DFT results

Mg-Cu-Ag compound Mg3CuAg2 (space group P4/mmm) by HSE06 → compression modulus 64 GPa
beryllium mercury magnesium selenide BeHgMg2Se4 (space group R3m), using the BeHgMg2S4 cell parameters by evGW0@PBEsol → calculated bandgap energy 2.14 eV
Lu3Zr (space group Pm-3m) by WC → average DOS within approximately ±0.2 eV of the Fermi level 1.442 states/eV per atom
titanium cobalt germanide TiCoGe (space group P-62m), -1.2% uniaxial strain parallel to [11-20] by r2SCAN (remark: without LO-TO splitting) → maximum zone-center phonon frequency (no LO-TO splitting) 322 cm-1
AgCuNiSnTe4 (space group I-4) by r2SCAN → V/N 28.5 Å^3/atom
barium magnesium silver silicide BaMg2AgSi (space group I4mm) by LDA → V/N 23.6 Å^3/atom
In4Ga3Sb3As4 (space group R3m) by GAM → V/N 31.4 Å^3/atom
3R-MoSe2 (space group R3m), -2.4% uniaxial strain parallel to [0001] by r2SCAN0 → calculated bandgap energy 2.00 eV; vs measured: MoSe2 (3-layer polytype, R3m): optical gap = 1.4 eV (nanostructure, 2 layers, 4 K, photoluminescence)
hafnium silicide HfSi7 (space group Fm-3m) by HSE06 → average DOS within approximately ±0.2 eV of the Fermi level 0.352 states/eV per atom
cadmium scandium indium nitride CdSc2InN (space group P4/mmm) by MACE-MPA-0 (machine-learned potential) → elastic constant C44 49.42 GPa, ν (Hill average) 0.250, polycrystalline P-wave velocity 5.062 km/s, transverse acoustic velocity v_T in polycrystalline form 2.921 km/s, Debye characteristic temperature from elastic data 367.4 K
Ti-Mo-Cu compound Ti2MoCu (space group P4/mmm), using the Ti2MoAl cell parameters by r2SCAN → average DOS within approximately ±0.2 eV of the Fermi level 0.945 states/eV per atom, mean carrier speed at the Fermi energy 3.310 10⁵ m/s, unscreened plasma energy averaged over polarisation directions 4.471 eV, ab-plane unscreened plasma frequency 4.498 eV, Drude plasma energy ħω_p along the c axis 4.418 eV, mean ρ_0 × λ over crystal directions 9.287 10⁻¹⁶ Ω m²
calcium silicide Ca3Si5 (space group P-62m) by PET-OMAD-S (machine-learned potential) → compression modulus 51 GPa